Calculated properties

r²SCAN run on orthorhombic Al2InP2As (No. 44) finished: lattice constant a = 3.999 angstrom, b lattice parameter = 12.06 angstrom, c-axis lattice parameter = 5.676 angstrom, density = 3.708 g/cm^3, mean NN distance = 2.414 angstrom
vdW-DF3-opt2 run on Ga2AlInN2As2 (Pm) finished: DOS within ~0.4 eV of EF = 0.039 states/eV per atom, ΔE_mix vs. Pmn21 GaAlNAs and Pmn21 GaInNAs = 9.081 meV per atom
AM05 run on La5YAu4Li2 (I4mm) (remark: doubtful: it includes the strain energy of another functional's geometry) finished: formation energy per atom = -0.42 eV atom⁻¹
LDA run on rhombohedral Ge2O3 (No. 148) finished: me* = 1.28 m_e
LDA run on rhombohedral CdAuNiSr (No. 160), (11-20) biaxial strain, ε∥ = +4.5%, ε⊥ = 0 finished: DOS within ~0.2 eV of EF = 0.512 states/eV per atom, average vF = 5.211 10⁵ m/s, E_strain = 33.12 meV per atom, average in-plane stress (tensile positive) = 4.921 GPa
HSE run on trigonal dititanium carbide (No. 166) (remark: doubtful: it includes the strain energy of another functional's geometry) finished: E − E(Fd-3m) = 22.46 meV per atom
GGA-PBEsol run on monoclinic Mo2TiZrN2 (No. 6) finished: intrinsic resistivity at 300 K = 31.6 μΩ cm
GGA-PBEsol run on hexagonal SnAuY (No. 186) finished: cell volume per atom = 22.8 Å^3/atom; vs experimental value: volume 22.87 Å³/atom (diffraction)
r²SCAN run on LaCuOS (P4/nmm), at 5 GPa (remark: without LO-TO splitting) finished: highest-frequency Γ mode without LO–TO splitting = 485 1/cm
MACE-MPA-0 (machine-learned potential) run on trigonal Al6N2P3As (No. 156) finished: lowest ω_opt(Γ) (< 0 if imaginary) = 52.27 1/cm
r2SCAN+rVV10 run on rhombohedral AlRuCl6 (No. 166), -2% uniaxial deformation along [0001] (remark: not the ground state) finished: lattice constant a = 11.95 angstrom, c-axis lattice parameter = 5.792 angstrom, density = 2.368 g/cm^3, mean NN distance = 2.326 angstrom, min. Cl–1NN distance = 2.322 angstrom, distance from Cl to its farthest first-shell neighbor = 2.354 angstrom
SevenNet-l3i5+D3(BJ) (machine-learned potential) run on trigonal Sn3S2Se4 (No. 156), +0.5% uniaxial deformation along [0001] (remark: without LO-TO splitting) finished: highest-frequency Γ mode without LO–TO splitting = 298 1/cm
HSE run on tetragonal CdAgAu2 (No. 123) finished: cell volume per atom = 18.2 Å^3/atom
WC run on rhombohedral TaV4 (No. 166) finished: DOS within ~0.2 eV of EF = 1.684 states/eV per atom
GGA-PBEsol run on orthorhombic PdNi2S4 (No. 65), at 12 GPa finished: lowest ω_opt(Γ) (< 0 if imaginary) = 65.30 1/cm
HSE run on tetragonal NbCaNO2 (No. 108), lattice fixed to that of SrNbNO2 finished: computed VBM–CBM gap = 2.93 eV; vs experimental value: unstrained NbCaNO2 (Pnma): optical gap 1.9 eV (powder, diffuse reflectance onset)